With PBE, we obtain for HfNi3Pt3Zr (P6_3/mmc) a magnetization M of 0.0 μB/atom.
Calculations on AsMn (Pnma) (under biaxial strain of -1.5% in the (001) plane, other dimensions fixed) with PBEsol yield a magnetization M of 0.8 μB/atom. In the lab, unstrained AsMn (hexagonal NiAs-type, P63/mmc) shows a saturation moment per atom of 1.7 μB (single crystal, 0 K, magnetization).
Calculations on Ba2SrTi3O9 (P-3m1) with MACE-MPA-0 (machine-learned potential) yield a wavenumber of the lowest-lying optical phonon at the Brillouin zone centre (negative if imaginary) of -199.1 cm-1.
With PBEsol, we obtain for AgCu2In (F-43m) a volume per atom of 15 Å³ per atom.
Calculations on SbSmTe (P4/nmm) with r2SCAN yield an electronic density of states near the Fermi level (within about 0.2 eV) of 1.244 states/eV per atom, a spin polarisation of the electronic states near the Fermi level of 67.72 % and a maximum local spin moment of 5.148 μB.
Calculations on Fe4SbAs (P4mm) (-2.4% biaxial strain in the (110) plane) with PBEsol yield a magnetization M of 1.2 μB/atom.
With rev-vdW-DF2, we obtain for CdSnO2 (P4mm) (at 3 GPa) (remark: without LO-TO splitting) a highest phonon wavenumber at q = 0 (without LO–TO splitting) of 465 cm-1.
Calculations on ordered InP0.25As0.75 (Pmm2) ((001) biaxial strain, ε = +1.2%) with PET-OMat-S (machine-learned potential) yield an E_strain of 1.821 meV/atom and a mean in-plane stress σ_∥ (positive = tensile) of 0.836 GPa.
Calculations on SrCaNb2O6 (Fm-3m) with PBEsol yield a Voigt-Reuss-Hill Poisson ratio ν_VRH of 0.323, a polycrystalline P-wave velocity of 7.431 km s⁻¹, a transverse sound velocity v_t of the polycrystalline aggregate of 3.800 km s⁻¹ and a Debye temperature from elastic constants of 541.9 K.
Calculations on CdSeTeZn (P3m1) with Stillinger-Weber (force field) yield a volume per atom of 28 Å³ per atom.
With PET-MAD-S 1.6 (machine-learned potential), we obtain for CaMg2Sb2 (P-3m1) ((10-10) biaxial strain, ε = +2.4%) an E_strain of 7.542 meV/atom and a mean in-plane stress σ_∥ (positive = tensile) of 1.747 GPa.
Calculations on LuO4Ta (Cmmm) with PBEsol (remark: without LO-TO splitting) yield a highest phonon wavenumber at q = 0 (without LO–TO splitting) of 808 cm-1.